{"formula": "SiO2", "sg": "P6322", "case": "B substituting for Si, 1 in 12", "xc": "PBEsol+D3", "remark": "doubtful: the cell's symmetry or starting geometry may have kept it from a lower structure", "largest local spin magnetic moment μ_spin [Bohr magnetons]": 0.227}
{"formula": "BN", "case": "sheet", "xc": "TPSS", "ionization potential (IP) [eV]": 5.80}
{"formula": "Cd5Zn3S4Se4", "sg": "Cm, monoclinic", "case": "Ga on the Cd site (site 1 of 5), x_Ga = 10%", "xc": "r2SCAN+D4", "calculated largest eigenvalue gap in the neighborhood of the Fermi level [eV]": 1.008, "calculated energy of the lowest unoccupied state relative to the highest occupied state [eV]": 0.000}
{"formula": "vacancy-ordered double perovskite Rb2SnBr6", "sg": "Fm-3m", "case": "(111) surface, 18.4 Å film", "xc": "WC", "remark": "doubtful: it includes the strain energy of another functional's geometry", "surface energy [J m⁻²]": 0.10}
{"formula": "In2Ga2As3Sb (11-20)", "sg": "R3m, rhombohedral", "case": "10.6 Å thick film", "xc": "DFT (LDA)", "calculated smallest direct gap [eV]": 0.588}
{"formula": "SiGeO4", "sg": "Cmmm, orthorhombic", "xc": "DFT-PBE", "unit-cell parameter a [Å]": 6.144, "cell length b [Å]": 6.207, "unit cell dimension c [Å]": 2.809}
{"formula": "Sc2InAlO6", "sg": "R3, rhombohedral", "case": "Si on the Al site, substitution level 1/4", "xc": "r2SCAN+rVV10", "remark": "doubtful: it includes the strain energy of another functional's geometry", "substitution energy E_sub [eV]": 3.48}
{"formula": "WMoTe4", "case": "Sc on the Mo site in a sheet, substitution level 1/6", "xc": "DFT-PBE", "unit-cell parameter a [Å]": 3.498, "cell length b [Å]": 6.420, "thickness between the outermost atoms [Å]": 4.207, "average distance from the impurity site to the 8 nearest atoms [Å]": 3.042, "ΔA_atom/A_atom [%]": 1.518}
{"formula": "IrSi", "sg": "P213, cubic", "case": "neutral Ir-site vacancy, 32-atom simulation cell, Ir-rich chemical potentials", "xc": "DFT-PBEsol", "remark": "doubtful", "E_f [eV]": 1.33}
{"formula": "NaCl-type ScBi (001)", "case": "18.0 Å thick film", "xc": "DFT-PBEsol", "electronic density of states near the Fermi level (within about 0.2 eV) [states/eV per atom]": 0.199}
{"formula": "Ru2FeSn", "sg": "Fm-3m", "case": "(110) surface, 6.5 Å film", "xc": "DFT (r2SCAN)", "calculated bandgap energy [eV]": 0.00}
{"formula": "CaV2O6 (110)", "sg": "C2/m, monoclinic", "case": "10.3 Å thick film", "xc": "DFT-PBEsol", "ionization potential (IP) [eV]": 7.39}
{"formula": "MgCdZnO3", "sg": "Imm2", "case": "Sb substituting for Cd, 1 in 5", "xc": "SevenNet-l3i5 (machine-learned potential)", "remark": "doubtful", "substitution energy E_sub [eV]": 0.73}
{"formula": "BAlAsSb (11-20)", "sg": "R3m, rhombohedral", "case": "3.8 Å thick film", "xc": "DFT-PBEsol", "ionization potential (IP) [eV]": 5.32}
{"formula": "Hf3ZrS5Se3", "sg": "Pm", "xc": "rev-vdW-DF2", "remark": "doubtful: it includes the strain energy of another functional's geometry", "enthalpy of formation [eV atom⁻¹]": -1.66}
{"formula": "WMoSe4", "sg": "Pmmn, orthorhombic", "case": "free-standing 2D crystal, 1L", "xc": "rev-vdW-DF2", "ionization potential (IP) [eV]": 5.43}
{"formula": "NiSO", "sg": "R3m, rhombohedral", "case": "free-standing 2D crystal, 1L", "xc": "DFT (LDA)", "remark": "doubtful", "EA [eV]": 5.11}
{"formula": "Zr3PtS4Te4", "sg": "Pm, monoclinic", "case": "neutral S-site vacancy (site 3 of 4), 24 atoms per supercell", "xc": "r2SCAN+D3(BJ)", "mean outward relaxation of the nearest neighbours around the defect [Å]": 0.045, "maximum atomic displacement in the host lattice [Å]": 0.070}
{"formula": "face-centered cubic Au (111)", "case": "7.2 Å thick film", "xc": "LDA (VWN)", "electronic density of states near the Fermi level (within about 0.2 eV) [states/eV per atom]": 0.332}
{"formula": "LiAl", "sg": "I41/amd", "case": "Mg substituting for Li, under -0.75% of biaxial strain in the (001) plane, 1 in 16", "xc": "DFT (LDA)", "electronic density of states near the Fermi level (within about 0.4 eV) [states/eV per atom]": 0.223}
{"formula": "rutile HfO2 (001)", "sg": "P42/mnm, tetragonal", "case": "8.1 Å thick film", "xc": "HSE06@PBE", "calculated smallest direct gap [eV]": 4.828, "measured": "bulk HfO2 (monoclinic, P21/c): smallest direct gap = 5.61 eV (powder, 300 K, diffuse reflectance)"}
{"formula": "Ga5P2As2Sb (11-20)", "sg": "R3m, rhombohedral", "case": "6.1 Å thick film", "xc": "PBE+D3", "ionization potential (IP) [eV]": 5.07}
{"formula": "ScTaO4", "sg": "I-4m2", "xc": "DFT-PBEsol", "C13 [GPa]": 123.9, "C33 [GPa]": 188.9, "C44 [GPa]": 32.33, "Voigt-Reuss-Hill Poisson ratio ν_VRH": 0.358, "longitudinal sound velocity vl (polycrystalline) [km s⁻¹]": 6.406, "transverse wave speed cT in a polycrystalline solid [km s⁻¹]": 3.009}
{"formula": "Li2PtOsO6", "sg": "R-3, rhombohedral", "case": "neutral Pt-site vacancy, 40 atoms per supercell", "xc": "DFT-PBE", "mean outward relaxation of the nearest neighbours around the defect [Å]": 0.114, "maximum atomic displacement in the host lattice [Å]": 1.343}
{"formula": "NbMoB4", "sg": "Pmmm, orthorhombic", "case": "O on the B site (site 1 of 2), substitution level 1/16", "xc": "DFT-PBEsol", "electronic density of states near the Fermi level (within about 0.4 eV) [states/eV per atom]": 0.370}
{"formula": "HfSn3Se8", "case": "free-standing 2D crystal", "xc": "HSEsol", "EA [eV]": 5.69}
{"formula": "BaHfO2 (11-20)", "sg": "R3m, rhombohedral", "case": "3.7 Å thick film", "xc": "DFT-PBEsol", "average nearest-neighbour interatomic distance [Å]": 2.192, "vertical distance between the film's topmost and bottommost nuclei [Å]": 2.413, "shortest nearest-neighbor distance [Å]": 2.048}
{"formula": "Ge3C", "sg": "P-6m2", "case": "neutral C vacancy, 32-atom cell", "xc": "DFT (r2SCAN)", "electronic density of states near the Fermi level (within about 0.4 eV) [states/eV per atom]": 0.155}
{"formula": "In5P4As", "sg": "Imm2, orthorhombic", "xc": "DFT-PBE", "remark": "doubtful: the gap is so narrow that the bands may be inverted", "me* [m₀]": 0.02}
{"formula": "Hf2ZrS4Te2", "case": "free-standing 2D crystal", "xc": "DFT-PBEsol", "ionization potential (IP) [eV]": 5.47}
{"formula": "GaAl2AsSb2", "sg": "P3m1, trigonal", "case": "Se on the Sb site (next to 1 Al and 3 Ga), substitution level 1/8", "xc": "DFT-PBE", "unit-cell parameter a [Å]": 4.292, "unit cell dimension c [Å]": 10.43, "average distance from the impurity site to the 4 nearest atoms [Å]": 2.630, "lattice volume change on a per-atom basis [%]": -0.415}
{"formula": "mawbyite (H2PbFe2As2O10)", "case": "Pt on the Fe site, x_Pt = 25%", "xc": "revPBE", "remark": "not the ground state", "net spin magnetization integrated over the cell [Bohr magnetons]": 14, "largest local spin magnetic moment μ_spin [Bohr magnetons]": 3.973}